Simulation summary

CoPdPt₆Si₂Ge₂ in No. 6, 1 + 1 superlattice
functional: HSE
ΔHf: -0.6 eV per atom

AlB2-type TaB2 in P6/mmm
functional: r²SCAN
near-Fermi-level density of states (DOS, window half-width ≈ 0.4 eV): 0.321 states/eV per atom
G_Hill: 211.4 GPa
VRH-averaged elastic modulus E: 518.8 GPa
C11: 626.5 GPa
C12: 150.5 GPa
C13: 208.2 GPa
expt.: shear modulus = 228 GPa (powder), Young's modulus = 551 GPa (powder)

Cs₆TeSe₅ in No. 157
functional: r²SCAN
directionally averaged hole effective mass (harmonic mean): 1.821 m_e
optical transition energy (median): 6.164 eV

CuAl in No. 221
functional: r²SCAN
theoretical density: 5.824 g cm⁻³
average nearest-neighbor distance: 2.559 Å
cell length a: 2.955 Å
average nearest-neighbor distance around Cu (CN = 8): 2.559 Å
expt.: CuAl (body-centered orthorhombic): density = 5.13 g/cm³

RbEuO₂ in No. 166
functional: r²SCAN
V/N: 18 Å3/atom
expt.: volume = 17.98 Å³/atom (diffraction)

rock-salt SrO
functional: AM05
me*: 0.51 m_e
expt.: electron mass = 0.77 m_e (polaron, Hall mobility)

ScCo₂AlGa in No. 65, 1 + 1 superlattice
functional: HSE
remark: doubtful: it includes the strain energy of another functional's geometry
ΔHf: -0.1 eV per atom

VIrNiSi₃ in No. 160
functional: r²SCAN
V/N: 14 Å3/atom